First-principles data

## ordered Hf₀.₅Zr₀.₅SiO₄ (space group I-4m2), (001) biaxial strain, ε = -1.5%
DFT (PBEsol) results
average in-plane stress (tensile positive): -6.432 GPa

## ordered In₀.₇₅Al₀.₂₅N (space group Pm)
DFT (PBEsol) results
atomic volume: 14.1 Å³/atom

## LiLaCdP₂ (space group Pmmm)
PET-OMat-S (machine-learned potential) results
bulk modulus B_0: 58 GPa

## HfPtSe₄ (space group P-3m1)
PBE+D3(BJ) results
atomic volume: 22.3 Å³/atom

## cubic strontium hafnate, external pressure of 2 GPa
rSCAN results
remark: without LO-TO splitting
highest Γ-point phonon frequency: 616 cm⁻¹

## niobium (Nb) (space group Im-3m)
DFT-LDA results
atomic volume: 17.1 Å³/atom
experimental value: volume 18.56 Å³/atom (diffraction)

## SiO2 (space group P1)
DFT (PBEsol) results
atomic volume: 17.3 Å³/atom
experimental value: volume 14.74 Å³/atom (diffraction)

## PtPdSi2 (space group P21/m)
DFT (PBEsol) results
atomic volume: 14.7 Å³/atom

## ordered Sn₂.₅Ge₀.₅C₂ (space group P3m1)
optB88-vdW results
remark: doubtful
N(E) within ~0.2 eV of E_F: 0.247 states/eV per atom

## antiferrodistortive strontium titanate
DFT-LDA results
calculated minimum direct energy gap: 1.832 eV
experimental value: band gap 3.26 eV (perovskite, single crystal, 3 K, optical absorption)

## In₃BP₂As₂ (space group Pmm2)
DFT (r2SCAN) results
lowest optical phonon frequency at Γ (imaginary shown as negative): 37.07 cm⁻¹

## KCuNbN₂ (space group P-4m2)
PET-OMat-S (machine-learned potential) results
lowest optical phonon frequency at Γ (imaginary shown as negative): 64.94 cm⁻¹

## TaIrO4 (space group Pmn21)
SevenNet-0 (machine-learned potential) results
atomic volume: 11.7 Å³/atom

## HfZr₂Ni₃Al₃ (space group Amm2), (001) biaxial strain, ε = +2.25%
MACE-MPA-0 (machine-learned potential) results
atomic volume: 16.3 Å³/atom

## ordered CdS₀.₁₂₅Se₀.₁₂₅Te₀.₇₅ (space group Pmm2), (100) biaxial strain, ε = +1%
PET-OMAD-S (machine-learned potential) results
E_strained − E_unstrained: 1.317 meV/atom
average in-plane stress (tensile positive): 0.675 GPa

## AlPb₂TaO₆ (space group Fm-3m)
DFT (r2SCAN) results
formation enthalpy: -2.47 eV atom⁻¹

## NaHg3O2 (space group Pmma)
PBE+D3(BJ) results
crystallographic density D_x: 9.254 g cm⁻³
average nearest-neighbor distance ⟨d_NN⟩: 2.202 angstrom
lattice parameter a: 6.670 angstrom
avg. NN distance at the Na site (2 neighbors): 2.269 angstrom

## ordered Sn₀.₆₂₅Ge₀.₃₇₅ (space group P-43m), (001) biaxial strain, ε = -2.4%
DFT (PBEsol) results
N(E) within ~0.2 eV of E_F: 0.064 states/eV per atom
E_strained − E_unstrained: 8.957 meV/atom
average in-plane stress (tensile positive): -1.995 GPa

## BiSbSeTe₂ (space group C2/m), (100) biaxial strain, ε = +1.5%
PBE+D3(BJ) results
atomic volume: 31.0 Å³/atom

## PbGeC₂ (space group P-4m2)
DFT-LDA results
formation enthalpy: 1.10 eV atom⁻¹

## YbAl₂Sb₂ (space group P-3m1)
DFT (PBEsol) results
crystallographic density D_x: 6.285 g cm⁻³
average nearest-neighbor distance ⟨d_NN⟩: 2.843 angstrom
lattice parameter a: 4.929 angstrom
c-axis lattice parameter: 5.908 angstrom
avg. NN distance at the Al site (4 neighbors): 2.823 angstrom

## alpha′-Ag3In (space group Pm-3m), at 10 GPa
CHGNet 0.3.0 (machine-learned potential) results
remark: without LO-TO splitting
highest Γ-point phonon frequency: 174 cm⁻¹

## B2 LuAu (space group Pm-3m), +3% biaxial strain in the (001) plane
DFT (PBEsol) results
remark: doubtful
E_strained − E_unstrained: 10.08 meV/atom

## WTe2, sheet, +2% biaxial strain in its plane
DFT (PBE) results
lowest optical phonon frequency at Γ (imaginary shown as negative): 118.6 cm⁻¹

## GeBiInSe4 (space group I-4m2), at 2 GPa
DFT (r2SCAN) results
calculated electronic band gap: 0.00 eV

## Li₃Ni₃TeO₈ (space group R-3m)
DFT (PBE) results
total magnetic moment per atom: 0.33 μB/atom

## MnCo2NiAl4 (space group Pmmm), Pmmm order
DFT (PBEsol) results
lattice parameter a: 2.821 angstrom
lattice constant b: 5.672 angstrom
c-axis lattice parameter: 5.785 angstrom
crystallographic density D_x: 6.090 g cm⁻³
average nearest-neighbor distance ⟨d_NN⟩: 2.457 angstrom

## Sc₂YN₃ (space group P-3m1)
PET-OMat-S (machine-learned potential) results
stiffness matrix element C44: 132.0 GPa

## ordered In₀.₅Al₀.₅P₀.₅Sb₀.₅ (space group Pmm2)
PET-OMat-S (machine-learned potential) results
lowest optical phonon frequency at Γ (imaginary shown as negative): 65.12 cm⁻¹

## ordered Ba₀.₅Sr₀.₅HfO₃ (space group P4/mmm), under uniaxial strain of -1.2% in the [110] direction
DFT (PBEsol) results
hole eff. mass (directional harmonic avg.): 1.169 m_0
E_strained − E_unstrained: -0.550 meV/atom
axial stress under uniaxial loading (tensile positive): -1.998 GPa

## trigonal K₁.₅Na₀.₅CrO₄, external pressure of 6 GPa
DFT (PBEsol) results
atomic volume: 13.6 Å³/atom
experimental value: K1.5Na0.5CrO4 (P-3m1) at ambient pressure: volume 15.97 Å³/atom (diffraction)

## ordered AlP₀.₅As₀.₅ (space group P3m1)
GFN1-xTB (tight binding) results
stiffness matrix element C44: 26.97 GPa
ν_VRH: 0.292
empirically estimated Vickers hardness: 4.977 GPa
polycrystalline longitudinal sound velocity: 6.027 km/s
speed of sound (shear waves, polycrystal): 3.264 km/s
θ_D from the mean sound velocity: 390.3 K